{"compound": "Sr3ZnN2O", "space_group": "P4/mmm", "system": "on the lattice of Ba3ZnN2O", "method": "DFT-HSE06", "theoretical smallest direct gap [eV]": 1.386}
{"compound": "kesterite-type ZnCu2GeS4", "system": "ε_biax = -1.5% in the (110) plane", "experiment": "unstrained ZnCu2GeS4 (kesterite, I-4): optical gap = 1.85 eV (powder, 298 K, direct-transition Tauc plot, synthesized with 5% sulfur excess, diffuse reflectance)", "method": "DFT-PBEsol", "theoretical smallest direct gap [eV]": 0.661}
{"compound": "InGaB2N4", "space_group": "Amm2", "system": "+3.6% uniaxial strain along [010]", "method": "TASK", "theoretical smallest direct gap [eV]": 2.577}
{"compound": "Cd2Zn5Te7", "space_group": "R3m", "method": "mBEEF", "theoretical smallest direct gap [eV]": 1.296}
{"compound": "Ga2InP2As", "space_group": "I-4m2", "system": "at p = 1 GPa", "method": "evGW0@r2SCAN", "theoretical smallest direct gap [eV]": 1.815}
{"compound": "Ba2AsTaO6", "space_group": "Fm-3m", "method": "r2SCAN+rVV10", "theoretical smallest direct gap [eV]": 2.555}
{"compound": "As2O3", "space_group": "P31c", "system": "at p = 5 GPa", "experiment": "As2O3 (monoclinic, P21/c) at ambient pressure: band gap = 4.0 eV", "method": "DFT-PBEsol", "theoretical smallest direct gap [eV]": 2.329}
{"compound": "Mg3BN3", "space_group": "P6_3/mmc", "system": "ε_biax = +0.75% in the (0001) plane", "method": "DFT-HSE06", "theoretical smallest direct gap [eV]": 2.502, "energy relative to the unstrained cell [meV/atom]": 0.962, "mean in-plane stress, positive in tension [GPa]": 1.635}
{"compound": "TiSiO4", "space_group": "Cmmm", "system": "shear strain of +4.5% between the [010] and [001] directions", "method": "EV93", "theoretical smallest direct gap [eV]": 1.255}
{"compound": "Al2InP2Sb", "space_group": "Cm", "system": "ε = +2.4% along [100], all other strain components zero", "method": "MN15-L", "theoretical smallest direct gap [eV]": 1.282}
{"compound": "Ga3P2Sb", "space_group": "I-4m2", "system": "ε_biax = +2.4% in the (001) plane, all other strains zero", "experiment": "Ga3P2Sb (alloy, F-43m): band gap = 1.7 eV (film, spectroscopic ellipsometry)", "method": "HSE03", "theoretical smallest direct gap [eV]": 0.890}
{"compound": "Y2Ba2O5", "space_group": "C2/m", "system": "ε = -4.5% along [100], all other strain components zero", "method": "ωB97X", "theoretical smallest direct gap [eV]": 9.278}
{"compound": "ZnCaO2", "space_group": "R-3m", "system": "at the lattice parameters of SrZnO2", "method": "DD-r2SCANH", "theoretical smallest direct gap [eV]": 5.375}
{"compound": "Pb3SrS4", "space_group": "Cmmm", "method": "DFT-r2SCAN", "theoretical smallest direct gap [eV]": 1.063}
{"compound": "ScSbO4", "space_group": "Cmmm", "system": "uniaxially strained by +0.8% along [010]", "method": "DFT-HSE06", "theoretical smallest direct gap [eV]": 3.395}
{"compound": "LuAlTa2O8", "space_group": "Cmmm", "method": "DFT-HSE06", "theoretical smallest direct gap [eV]": 4.066}
{"compound": "CdN6", "space_group": "C2", "system": "at 10 GPa", "method": "DFT-HSE06", "theoretical smallest direct gap [eV]": 2.483}
{"compound": "Al2In3P3Sb2", "space_group": "R3m", "system": "shear strain of +0.75% between the [11-20] and [0001] directions", "method": "HSE12+SOC", "theoretical smallest direct gap [eV]": 0.215, "energy relative to the unstrained cell [meV/atom]": 0.145, "shear stress [GPa]": 0.232}
{"compound": "HfSe3", "space_group": "P2_1/m", "system": "ε_biax = -1% in the (001) plane", "method": "HISS", "theoretical smallest direct gap [eV]": 1.500}
{"compound": "CdCu2SiSe4", "space_group": "Pmn2_1", "method": "DD-PBE0", "theoretical smallest direct gap [eV]": 1.310}
{"compound": "Ca2SF2", "space_group": "P-3m1", "method": "HSEsol", "theoretical smallest direct gap [eV]": 4.690}
{"compound": "GeSi4C4Sn", "space_group": "I-4", "system": "uniaxially strained by -0.75% along [001]", "method": "vdW-DF2", "theoretical smallest direct gap [eV]": 1.637}
{"compound": "Al2InP2As", "space_group": "Cm", "system": "at the lattice parameters of InAl2P2Sb", "method": "DFT-HSE06", "theoretical smallest direct gap [eV]": 2.055}
{"compound": "Ga3AlN4", "space_group": "Amm2", "system": "+3% uniaxial strain along [001]", "experiment": "Ga3AlN4 (alloy, P63mc): band gap = 3.95 eV (film, 106 nm, 300 K, spectroscopic ellipsometry)", "method": "DFT (LDA)", "theoretical smallest direct gap [eV]": 2.229}
{"compound": "AlAgS2", "space_group": "R-3m", "system": "ε_biax = +2% in the (0001) plane, all other strains zero", "experiment": "unstrained AlAgS2 (I-42d): band gap = 3.13 eV (single crystal, room-temperature gap)", "method": "DFT-HSE06", "theoretical smallest direct gap [eV]": 3.337}
{"compound": "Mg2GeO4", "space_group": "Cmc2_1", "system": "at p = 5 GPa", "experiment": "Mg2GeO4 (spinel, Fd-3m): optical gap = 5.1 eV (film, spectroscopic ellipsometry)", "method": "r2SCAN+D3(BJ)", "theoretical smallest direct gap [eV]": 4.657}
{"compound": "Ra2AsI", "space_group": "R-3m", "system": "uniaxially strained by -1% along [11-20]", "method": "DFT-HSE06", "theoretical smallest direct gap [eV]": 1.922}
{"compound": "Zr2HfSiO8", "space_group": "P-42m", "system": "at the lattice parameters of HfZr2TiO8", "method": "r2SCAN+D3(BJ)-ATM", "theoretical smallest direct gap [eV]": 4.188}
{"compound": "CdHgZn4S6", "space_group": "P3m1", "method": "MGGAC", "theoretical smallest direct gap [eV]": 1.762}
{"compound": "Tl2Li2STe3", "space_group": "C2", "system": "ε_biax = -0.5% in the (001) plane", "method": "DFT-HSE06", "theoretical smallest direct gap [eV]": 1.350, "energy relative to the unstrained cell [meV/atom]": 0.216, "mean in-plane stress, positive in tension [GPa]": -0.222}
{"compound": "Be3Zn3Se5Te", "space_group": "P3m1", "method": "GW (G0W0@r2SCAN)", "theoretical smallest direct gap [eV]": 3.204}
{"compound": "Cu2LiSbS4", "space_group": "I-4", "method": "HSE12s", "theoretical smallest direct gap [eV]": 1.774, "hole mass (harmonic mean over directions) [m_e]": 0.618}